Computed values

Within DFT (PBEsol), InSb$_{2}$Ga$_{6}$Al$_{3}$P$_{12}$ (space group C2) is found to have a near-Fermi-level density of states (DOS, window half-width ≈ 0.4 eV) of 0.155 states/eV per atom.
ZnCl$_{2}$ (space group R$\bar{3}$m) was studied in HSE06@PBE, where its theoretical minimum direct energy gap equals 5.715 eV.
Sc2InN3 (space group P-3m1) was studied in BLYP, where its volume per atom equals 12.5 Å3/atom.
ScAlBr2Cl4 (space group P-1) was studied in PW91, where its effective mass of electrons equals 1.47 m0.
Within DFT (PBEsol), the O$_{B}$ defect in AlB2-type MoB$_{2}$ (1 in 16) is found to have a near-Fermi-level density of states (DOS, window half-width ≈ 0.4 eV) of 0.446 states/eV per atom.
VLi$_{6}$Cl$_{8}$ (space group Fm$\bar{3}$m) was studied in HSE06 hybrid DFT (remark: doubtful), where its theoretical largest energy gap near the Fermi level equals 4.439 eV.
Within PET-OMat-S (machine-learned potential), HgCd$_{3}$Se$_{4}$ (space group P$\bar{4}$3m) is found to have a G$_{Hill}$ of 14.59 GPa, an aggregate Young's modulus Y (VRH) of 39.38 GPa, an E$_{mix}$ (ref. HgSe and CdSe, both F$\bar{4}$3m) of 3.589 meV per atom, a Poisson's ratio (Voigt–Reuss–Hill average) of 0.349, a v$_{L}$ (polycrystal) of 3.273 km s⁻¹ and a speed of sound (shear waves, polycrystal) of 1.575 km s⁻¹.
TiHfO$_{4}$ (space group I4$_{1}$/a) was studied in HSEsol (remark: doubtful: it includes the strain energy of another functional's geometry), where its E$_{mix}$ (ref. HfO$_{2}$ and TiO$_{2}$, both P42/nmc) equals -62.89 meV per atom.
the (110) InSc$_{2}$Y$_{2}$N$_{5}$ surface (space group I4/mmm) (9.5 Å film) was studied in r2SCAN+rVV10 (remark: doubtful: it includes the strain energy of another functional's geometry), where its surface formation energy equals 1.25 J/m^2.
Within DFT (PBE), the O$_{N}$ defect (site 3 of 3) in Sc$_{5}$YN$_{6}$ (space group P$\bar{3}$m1) (4.17% O) (remark: doubtful) is found to have a near-Fermi-level density of states (DOS, window half-width ≈ 0.4 eV) of 0.058 states/eV per atom.
The S$_{N}$ defect in w-BN (1 in 18) was studied in r2SCAN+D4 (remark: doubtful: it includes the strain energy of another functional's geometry), where its energy of substitution equals 8.87 eV.
A 2D slab of PtS$_{2}$ (space group P$\bar{3}$m1) (1 layer) was studied in HSE06 hybrid DFT, where its theoretical energy gap equals 2.73 eV. When PtS2 (P-3m1) is measured, the optical gap is 1.6 eV (nanostructure, 1 layer).
The Ta$_{Mo}$ defect in α-MoSi$_{2}$ (11.1% Ta) was studied in DFT (PBE), where its near-Fermi-level density of states (DOS, window half-width ≈ 0.4 eV) equals 0.182 states/eV per atom.
Within DFT (PBE), the (10$\bar{1}$0) hcp Pd surface (space group P6$_{3}$/mmc) (14.1 Å film) is found to have a workfunction of 5.20 eV. In the lab, Pd (Fm-3m) shows a work function of 4.98 eV.
the (11$\bar{2}$0) SnPbSSe surface (space group R3m) (8.5 Å film) was studied in DFT-LDA, where its ionisation energy equals 4.87 eV.
Within DFT (PBE), the Al$_{Si}$ defect (next to 1 Co, 6 Ni and 6 Si) in Ni$_{3}$CoSi$_{4}$ (space group R3) (12.5% Al) is found to have an a-axis lattice constant of 6.334 Å, a length of lattice vector c of 7.856 Å, an avg. dopant–NN distance (13 neighbors) of 2.596 Å and a change in cell volume per atom of 0.810 %.
Within DFT (PBEsol), Ca substituting for Tl in ScTlS2 (space group P63/mmc) (1 in 8) is found to have an energy of substitution of -2.05 eV.
SnInSr (space group P6$_{3}$/mmc) was studied in LAK (remark: doubtful: it includes the strain energy of another functional's geometry), where its formation energy from the elements equals -0.52 eV atom⁻¹.
Within DFT (PBE), the (100) surface of Nb3V (space group Pmma) (6.4 Å film) is found to have a near-Fermi-level density of states (DOS, window half-width ≈ 0.2 eV) of 1.675 states/eV per atom.
Within rSCAN, LiNaGeTeO$_{6}$ (space group R3) (remark: doubtful: it includes the strain energy of another functional's geometry) is found to have a formation energy from the elements of -1.74 eV atom⁻¹.
Within PET-OMAD-S (machine-learned potential), rock salt KH is found to have a volume per atom of 22.0 Å3/atom. Experiment gives KH (Fm-3m) a volume of 23.15 Å³/atom (diffraction).
the (10$\bar{1}$1) hcp Rh surface (6.2 Å film) was studied in DFT (PBEsol), where its surface formation energy equals 2.53 J/m^2.
A (100) thin film of ZrO$_{2}$ (about 9 Å thick, with Sn for the outermost Zr) was studied in WC, where its electron affinity equals 5.23 eV.
the (10$\bar{1}$0) WZ InP surface (14.5 Å film) was studied in DFT (PBE), where its ionisation energy equals 5.15 eV. Measurements on InP (phase not stated) find an ionisation energy of 5.69 eV (photothreshold).